First-principles data

At the DFT (PBE) level, D022 VAl3 (space group I4/mmm) (remark: doubtful) shows an electronic DOS in a window of about ±0.2 eV centered on the Fermi energy of 0.198 states/eV per atom.

According to DFT (PBEsol), t-HfO2 has a theoretical direct band gap of 4.755 eV. Experiment gives HfO2 (phase not stated) a smallest direct gap of 5.9 eV.

At the DFT (PBEsol) level, Ga5AlP6 (space group Cm) shows an avg. NN distance at the P site (4 neighbors) of 2.357 angstrom.

According to r²SCAN+rVV10, ZnSiN2 (space group R3m) has an average volume per atom of 10.4 A^3/atom.

According to rev-vdW-DF2, NiZnN2Cl2 (space group Amm2) has an average volume per atom of 15.2 A^3/atom.

According to DFT (r2SCAN), M'-LuTaO4 (space group P2/c) has a closest interatomic contact involving tantalum of 1.874 angstrom.

At the DFT (r2SCAN) level, NbMo (space group R-3m) shows an electronic DOS in a window of about ±0.2 eV centered on the Fermi energy of 0.864 states/eV per atom, an average band velocity magnitude at EF of 6.031 10⁵ m/s and an energy difference ΔE with respect to the P2/m phase of 339.4 meV/atom.

At the DFT (r2SCAN) level, Sn2SSe3 (space group P3m1) shows a theoretical band gap Eg of 0.80 eV.

At the WC level, Au2AgIn (space group P-6m2) (remark: doubtful: it includes the strain energy of another functional's geometry) shows an enthalpy of formation of -0.02 eV/atom.

At the PBE+D3(BJ) level, Hf2SSe3 (space group P-3m1) (-2% (0001) biaxial strain) shows a lattice parameter a of 3.611 angstrom, a lattice parameter c of 24.19 angstrom, a crystallographic density Dx of 7.607 g cm⁻³, a mean distance to the closest neighbouring atom of 2.608 angstrom, a min. Hf–1NN distance of 2.526 angstrom and a longest Hf–neighbour distance in the first coordination sphere of 2.659 angstrom.

At the HSE06@PBE level, a free-standing 2D crystal of WMoS4 (uniaxial strain εxx = +1.6%, x ∥ shortest lattice vector) shows an EA of 3.70 eV.

According to DFT (r2SCAN), hexagonal close-packed Os (external pressure of 5 GPa) has a change in cell volume of -1.113 %.

According to rev-vdW-DF2, CaFeCO2 (space group P4/mmm) (at the lattice parameters of SrFeCO2) has a net magnetic moment μ of 0.34 Bohr magnetons per atom.

At the DFT (PBE) level, wurtzite CdTe (space group P63mc) (+2% biaxial strain in the (0001) plane) shows a CBM effective mass of 0.05 m0. Experiment gives unstrained CdTe (zincblende, F-43m) an electron mass of 0.11 m_e (300 K).

According to DFT (PBEsol), Cu5CdO6 (space group Cm) has an average volume per atom of 11.7 A^3/atom.

At the MACE-MPA-0 (machine-learned potential) level, Ta3Nb2VN6 (space group P3) shows a bulk modulus B0 of 259 GPa.

At the PET-OMat-S (machine-learned potential) level, NiRu3Si8 (space group Pm-3m) shows an enthalpy of formation of -0.32 eV/atom.

At the AM05 level, BaCaFeNbO6 (space group F-43m) (on the lattice of SrCaFeNbO6) shows a net magnetic moment μ of 0.46 Bohr magnetons per atom.

According to DFT-LDA, 1T-TaS2 (space group P-3m1) (remark: without LO-TO splitting) has a highest optical phonon frequency at Γ of 384 1/cm. Experiment gives TaS2 (2H, P63/mmc) a highest zone-centre phonon of 400 cm⁻¹ (Raman spectroscopy).

According to DFT (PBEsol), BaHg2As2 (space group I4/mmm) (+1.2% strain applied along the [110] axis) has an electronic DOS in a window of about ±0.2 eV centered on the Fermi energy of 0.386 states/eV per atom, an E_strained − E_unstrained of 0.330 meV/atom and a uniaxial stress (tension positive) of 0.423 GPa.

At the DFT (r2SCAN) level, Mn2Co3Au3 (space group P-4m2) shows a net magnetic moment μ of 1.64 Bohr magnetons per atom.

According to DFT (PBE), HfSnO4 (space group F-43m) (remark: without LO-TO splitting) has a highest optical phonon frequency at Γ of 940 1/cm.

According to DFT (PBE), ScCu2InO4 (space group P-3m1) has a lattice parameter a of 3.302 angstrom, a lattice parameter c of 11.59 angstrom, a crystallographic density Dx of 5.327 g cm⁻³, a mean distance to the closest neighbouring atom of 1.927 angstrom, a min. Sc–1NN distance of 2.152 angstrom and a longest Sc–neighbour distance in the first coordination sphere of 2.152 angstrom.

At the DFT (PBE) level, TaMnB4 (space group R3m) (remark: doubtful: it includes the strain energy of another functional's geometry) shows an enthalpy of formation of -0.44 eV/atom.

At the DFT (r2SCAN) level, half-Heusler LuAuSn (external pressure of 1 GPa) (remark: without LO-TO splitting) shows a highest optical phonon frequency at Γ of 145 1/cm.

According to DFT (PBE), HfZrO4 (space group Pc) (+1% strain applied along the [001] axis) has a longest Hf–neighbour distance in the first coordination sphere of 2.302 angstrom and a strain averaged over the two transverse directions of -0.202 %.

According to rev-vdW-DF2, half-Heusler TiNiSn (space group F-43m) (+2.25% biaxial strain in the (001) plane, other dimensions held) has an E_strained − E_unstrained of 15.44 meV/atom and a mean in-plane stress σ∥ (positive = tensile) of 5.903 GPa.

At the AM05 level, Sn2HfZrO6 (space group R3m) shows an average volume per atom of 14.3 A^3/atom.

According to PBE+U, Rb2Cr2O3F2 (space group Cm) has a lattice parameter a of 11.90 angstrom, a lattice parameter b of 8.486 angstrom, a lattice parameter c of 7.029 angstrom and a ∠(a, c) of the conventional cell of 95.20 deg.

At the rev-vdW-DF2 level, GeBi2Sb2Te7 (space group P-3m1) (+3% strain applied along the [11-20] axis) shows a lattice parameter a of 4.360 angstrom, a lattice parameter c of 23.46 angstrom, a crystallographic density Dx of 6.877 g cm⁻³, a mean distance to the closest neighbouring atom of 3.058 angstrom, a min. Te–1NN distance of 3.009 angstrom and a longest Te–neighbour distance in the first coordination sphere of 3.269 angstrom.

At the SCAN level, TiSiO4 (space group R-3m) (remark: doubtful: it includes the strain energy of another functional's geometry) shows an enthalpy of formation of -3.08 eV/atom.

At the DFT-LDA level, Ge2Y2Te5 (space group P-3m1) shows an orientationally averaged effective hole mass (harmonic average) of 0.534 m0, a Hill-averaged shear modulus GH of 22.61 GPa, an E_Hill of 56.47 GPa, an elastic stiffness c11 of 81.85 GPa and an elastic stiffness c12 of 19.34 GPa.